Computed values

formula  space group  case  functional  remark  result  lab value
AlB2-type HfB2  -  -  r²SCAN+rVV10  -  shear elastic modulus 256 GPa; E 578 GPa  shear modulus 223 GPa (ceramic), Young's modulus 500 GPa (AlB2 type)
rhombohedral SrBON  R-3c, No. 167  -  r²SCAN  -  bulk elastic modulus 96 GPa  -
orthorhombic Rb2LiNbSe4  Fddd, No. 70  -  an independent-particle absorption spectrum (r²SCAN+rVV10, shifted to HSE06's gap)  -  calculated offset of the absorption edge above E_g 0.18 eV; birefringence at a wavelength of 589 nm 0.140; refractive index at a wavelength of 589 nm 2.38  -
orthorhombic Cr3AlB4  Pmmm, No. 47  -  r²SCAN  -  atomic volume 8.7 Å3/atom  volume 8.83 Å³/atom (diffraction)
orthorhombic NaClO4  Pnma, No. 62  -  r²SCAN  -  atomic volume 12.8 Å3/atom  NaClO4 (Cmcm): volume 13.58 Å³/atom (diffraction)
cubic Ir3Cu  Pm-3m, No. 221  -  revTPSS  -  ρ_calc 19.66 g/cc; electronic DOS g(E_F) 1.37 per eV per atom  -
orthorhombic CaRhIn4(012) surface  Pmma, No. 51  -  r²SCAN  -  γ_surf 0.86 J/m²  -
hexagonal InNbS2  P-6m2, No. 187  -  GGA-PBEsol  -  electrical resistivity at 300 K 55.6 μΩ·cm  -
Cs2CuNbTe4  Fddd  -  HSE  -  calculated smallest direct gap 1.76 eV  -
RaSr2MgSi2O8  P-3m1  -  HSE  -  calculated smallest direct gap 6.66 eV  -
cubic V3Zn  Pm-3n, No. 223  -  r²SCAN  -  ρ_calc 6.57 g/cc; signed distance to the hull of all other phases (positive above) 27 meV/atom; energy of cohesion 3.89 eV per atom; electronic DOS g(E_F) 1.12 per eV per atom  -
monoclinic SrZrSi2O7  P21/c, No. 14  -  HSE  -  calculated smallest direct gap 6.77 eV  -
rhombohedral Er2Ir3Si  R-3m, No. 166  -  r²SCAN  -  bulk elastic modulus 195 GPa  -
K2Mg3SiP4  C222  -  HSE  -  calculated energy band gap 1.97 eV  -
rhombohedral Al2Hf5N3(10-11) surface  R-3m, No. 166  -  r²SCAN  -  γ_surf 2.00 J/m²  -
Cu2BeGeTe4  I-42m  -  r²SCAN+rVV10  -  magnetic moment per atom 0.00 μ_B/atom  -
orthorhombic Zr2Se  Pnnm, No. 58  -  r²SCAN  -  ρ_calc 7.14 g/cc; signed distance to the hull of all other phases (positive above) -14 meV/atom; energy of cohesion 5.69 eV per atom; electronic DOS g(E_F) 0.60 per eV per atom  -
tetragonal Ag2CdGeTe4  I-4, No. 82  -  Boltzmann equation in r²SCAN+rVV10  -  off-diagonal share of the lattice thermal conductivity at 300 K from r2SCAN Boltzmann transport 11.76 %; ratio of maximum to minimum directional lattice thermal conductivity at 300 K from the Boltzmann transport equation with the r2SCAN functional 1.07; lowest directional κ_L at 300 K (r2SCAN, phonon BTE) 0.80 W/(m·K); average frequency-normalised phonon broadening at 300 K from r2SCAN including dispersion interactions 5.4 %; κ_l,avg (300 K, phonon BTE, r2SCAN) 0.83 W/(m·K)  -
orthorhombic Sc3P2Te  Immm, No. 71  -  r²SCAN  -  magnetic moment per atom 0.00 μ_B/atom  -
monoclinic ordered ZnTe0.5S0.5  Cm, No. 8  -  G0W0 from r²SCAN (with r²SCAN's spin-orbit coupling added)  -  calculated smallest direct gap from G0W0 with spin-orbit coupling 2.33 eV; calculated difference between the direct and fundamental band gaps (G0W0+SOC) 0.00 eV  -
orthorhombic AuSbS  Pnma, No. 62  -  r²SCAN+rVV10  -  ρ_calc 7.52 g/cc; signed distance to the hull of all other phases (positive above) 233 meV/atom; energy of cohesion 3.18 eV per atom; electronic DOS g(E_F) 0.08 per eV per atom  -
tetragonal ordered MgTe0.8S0.2  I-4, No. 82  temperature: 600, bands: hse06, carriers: electrons, doping: 19  AMSET without the carriers' screening of phonons (r²SCAN's bands fitted to HSE06's, with spin-orbit coupling)  -  thermoelectric power from AMSET for 10¹⁹ electrons/cm³ at 600 K -210 uV/K; maximum n-type power factor at 600 K (AMSET) 7.4 μW/(cm K²); peak n-type thermoelectric power factor S²σ at 600 K along the most favorable axis, from AMSET 7.5 μW/(cm K²); n-type power factor anisotropy at 600 K (AMSET, best-axis peak over worst-axis value at the same doping) 1.0; peak n-type ZT at 600 K with an assumed lattice thermal conductivity 0.24  -
chalcopyrite ZnSnP2  I-42d  -  AMSET without the carriers' screening of phonons (r²SCAN's bands fitted to HSE06's, with spin-orbit coupling)  -  relative contribution of polar optical phonons to hole scattering in the pure crystal at 900 K 83 %; AMSET peak σS² along the most favorable axis divided by σS² along the least favorable axis at equal p-type doping and 900 K 1.0; (S²σ)_max for hole doping along the highest-PF axis (AMSET, T = 900 K) 67.7 μW/(cm K²); p-type conductivity at p = 10¹⁹ cm⁻³ and 900 K (AMSET) 66 S/cm; AMSET carrier mobility at a p-type doping level of 10¹⁹ cm⁻³ and T = 900 K 41 cm²/Vs  -
tetragonal Ba5SbI4  I4/m, No. 87  -  G0W0 from r²SCAN  -  G0W0 band narrowing at the Fermi level (r2SCAN starting point) 1 %; occupied quasiparticle bandwidth from one-shot GW on r2SCAN 1.01 eV; G0W0 quasiparticle weight at the Fermi level (r2SCAN starting point) 0.69  -
tetragonal V5S4  I4/m, No. 87  -  r²SCAN  -  calculated energy band gap 0.00 eV  -
Ca4SiAs  I4mm  -  r²SCAN+rVV10  the magnetic order is undecided  maximum local magnetic moment 0.11 Bohr magnetons; magnetic polarization J 0.07 T; absolute DOS spin polarization at E_F 35 %  -
Lu2V2O7  I-4m2  -  GGA-PBEsol  -  formation energy from the elements -2.97 eV per atom  -
orthorhombic LiGaTeS  Pna21, No. 33  -  r²SCAN+rVV10  -  ρ_calc 4.06 g/cc; signed distance to the hull of all other phases (positive above) 30 meV/atom; energy of cohesion 3.48 eV per atom  -
monoclinic AgGaSeS  Cc, No. 9  -  HSE  -  calculated energy band gap 1.80 eV  AgGaSeS (alloy, I-42d): band gap 2.33 eV (nanostructure, UV-vis absorption edge extrapolation)
alpha-BiTaO4  -  -  r²SCAN with the gap of HSE06, with independent particles  -  extinction coefficient k of the film at 365 nm 0.00; n (film, λ = 365 nm) 2.44  -
monoclinic KC2O2N5  P21/c, No. 14  -  r²SCAN  without LO-TO splitting  ω_max(Γ) 1642 cm-1  -
stannite Cu2CdGeSe4  I-42m, No. 121  -  r²SCAN+rVV10  -  ρ_calc 5.73 g/cc; signed distance to the hull of all other phases (positive above) 2 meV/atom; energy of cohesion 3.46 eV per atom  density 5.45 g/cm³ (α, stannite type)